Calculated properties

Calculations on InGa2AlP4 (Pm) with GW (G0W0 from PBE) yield a computed band gap of 1.84 eV.
With PBEsol, we obtain for Ni3Au2Cd3 (Pmmm) (ε_biax = +1.6% in the (001) plane, all other strains zero) a computed band gap of 0.00 eV.
Calculations on alpha-Cr2O3 with HSE06 yield a computed band gap of 4.46 eV. In the lab, it shows a band gap of 3.5 eV (eskolaite).
With GLLB-SC, we obtain for CdZnSeTe (P3m1) a computed band gap of 1.50 eV.
With HSE06, we obtain for Pb3SeTe2 (P-3m1) (pressurized to 1 GPa) a computed band gap of 1.04 eV.
With PBEsol+D3(BJ), we obtain for SnZnSi2O6 (C2/c) (under biaxial strain of +2.25% in the (100) plane) a computed band gap of 3.14 eV.
With HSE06@PBE, we obtain for β-tridymite SiO2 (under biaxial strain of +2% in the (0001) plane) a computed band gap of 7.02 eV. Experimentally, unstrained SiO2 (quartz, P3121) has a band gap of 9.0 eV (approximate).
Calculations on GeSnSSe (R3m) (under biaxial strain of +1% in the (0001) plane) with HSE06 yield a computed band gap of 0.32 eV.
With B3LYP, we obtain for ScAlN2 (P4/mmm) a computed band gap of 2.29 eV.
With LDA (VWN), we obtain for Ru3RhAl4 (Im-3m) a computed band gap of 0.00 eV.
Calculations on LiMnO2 (Pmmn) with HSE06 yield a computed band gap of 3.07 eV.
With r2SCAN+D3(BJ), we obtain for HgZnAsI (P3m1) (remark: doubtful: the gap is so narrow that the bands may be crossed or inverted) a computed band gap of 0.13 eV.
With LDA, we obtain for WMoS2Se2 (Cm) (ε_biax = +1% in the (100) plane, all other strains zero) a computed band gap of 0.62 eV. When WMoS2Se2 (alloy, P63/mmc) is measured, the optical gap is 1.74 eV (nanostructure, UV-Vis absorbance).
With PBEsol, we obtain for Pt2AgCu5 (Cmmm) (under biaxial strain of -1.5% in the (010) plane) a computed band gap of 0.00 eV.
With optB86b-vdW, we obtain for Ge3Si3N8 (Imm2) (ε_biax = +3% in the (001) plane, all other strains zero) a computed band gap of 2.02 eV.
Calculations on BaCu2SnSe4 (Ama2) (-1% biaxial strain in the (001) plane) with HSEsol yield a computed band gap of 1.36 eV. As measured, unstrained BaCu2SnSe4 (Ama2) has a band gap of 1.72 eV (powder).
With GW (G0W0 from PBE), we obtain for cubic perovskite RbPbBr3 (pressurized to 6 GPa) a computed band gap of 1.58 eV.
With HSE06@PBE, we obtain for GaN (P6_3/mmc) (pressurized to 1.5 GPa) a computed band gap of 2.55 eV. As measured, GaN (2H, P63mc) at ambient pressure has a band gap of 3.4 eV.
With GW (G0W0 from PBE), we obtain for rutile (TiO2) (under uniaxial strain of -2.4% in the [001] direction) a computed band gap of 3.19 eV. In experiments on unstrained TiO2 (rutile, P42/mnm), the band gap is 3.0 eV (direct).
Calculations on SnSi3O8 (P3) (ε_biax = +3% in the (0001) plane, all other strains zero) with HSE06@PBE yield a computed band gap of 5.20 eV.
With HSE06, we obtain for a sheet of WMoS4 (-1.5% uniaxial strain along a shortest lattice vector) a computed band gap of 2.30 eV.
With PBEsol+D3(BJ), we obtain for CaCdC2O6 (R-3) a computed band gap of 3.54 eV.
With HSEsol, we obtain for Sc3GaN4 (I4/mmm) a computed band gap of 1.58 eV.
With PBEsol, we obtain for AgCo2Ni (Pmm2) (in the RhCo2Ni lattice) a computed band gap of 0.00 eV.
With r2SCAN, we obtain for CdSn3S4 (R-3m) a computed band gap of 0.16 eV.
Calculations on Cs2CdS2O6 (R-3m) (pressurized to 6 GPa) with HSE06@PBE yield a computed band gap of 5.27 eV.
With r2SCAN, we obtain for HfTiSn2S8 (C2/m) (applied [100]–[010] shear of +1.5%) a computed band gap of 0.51 eV.
With HSE06@PBE, we obtain for AgAuRe2O8 (I-4) a computed band gap of 2.52 eV.
Calculations on PbH2 (P4_12_12) with HSE06@PBE yield a computed band gap of 1.89 eV.
Calculations on Mn3PdN antiperovskite (nonmagnetic calculation) with PBE yield a computed band gap of 0.00 eV.
With r2SCAN, we obtain for VTaO4 (P-4m2) (in the ScTaO4 lattice) a computed band gap of 0.83 eV.
With PW91, we obtain for Mg2Hg3Zn3S8 (P3m1) (on the lattice of Cd2Hg3Zn3S8) a computed band gap of 0.32 eV.